Simulation summary

A neutral C monovacancy (site 6 of 7) in C7 Ge1 Si6 Sn2 (R3m, No. 160) (48-atom cell, from the pure elements) was studied in SCAN+rVV10 (remark: doubtful: it includes the strain energy of another functional's geometry), where its formation energy equals 3.69 eV.

Within DFT-PBEsol, As2 Cd1 Ge1 Rb1 (P-1, No. 2) is found to have a volume of 27.1 Å³/atom. Measurements on As2 Cd1 Ge1 Rb1 (P-1) find a volume of 27.30 Å³/atom (173 K, diffraction).

Within DFT-PBEsol, a neutral Fe-on-Ni antisite defect (next to 8 Fe and 4 Ni) in Fe5 Ni3 (Cmmm, No. 65) (32-atom cell) is found to have a density of states within about 0.4 eV of the Fermi level of 1.251 states/eV per atom, a spin polarisation near the Fermi level of -9.04 %, a net spin moment of the cell of 56.01 μB and a largest spin moment on one atom of 2.422 μB.

A Rb-for-Ba substitution in Ba1 La1 Mg1 O6 Ru1 (I-4, No. 82) (1 in 4) was studied in DFT (r2SCAN) (remark: not the ground state), where its lattice constant a equals 5.602 Å, its lattice constant c equals 8.037 Å, its mean distance from the doped site to its 12 nearest neighbours equals 2.865 Å and its change in volume per atom equals -0.413 %.